- AuCa<sub>2</sub>As (space group Fm-3m, No. 225), +1.5% biaxial strain in the (110) plane: CHGNet 0.3.0 (machine-learned potential) frequency of the lowest Γ-point optical mode (negative values denote imaginary frequencies) 17.07 cm^-1
- Pd<sub>3</sub>Gd (space group Pm-3m, No. 221), +1.6% biaxial strain in the (110) plane: DFT (PBEsol) volume per atom 17.2 Å3/atom [experiment: unstrained Pd3Gd (Pm-3m): volume 16.98 Å³/atom (diffraction)]